Calculated properties

## MoWS₃Se (Pm)
r2SCAN+D3(BJ) results
density: 6.784 g/cm³
mean distance to the nearest neighbour: 2.421 Å
lattice constant a: 5.545 Å
lattice constant b: 3.202 Å
lattice constant c: 6.537 Å
β of the conventional cell: 106.3 °

## zinc-blende CdTe
GW (G0W0 from LDA) results
calculated smallest direct gap: 1.146 eV
expt.: band gap = 1.44 eV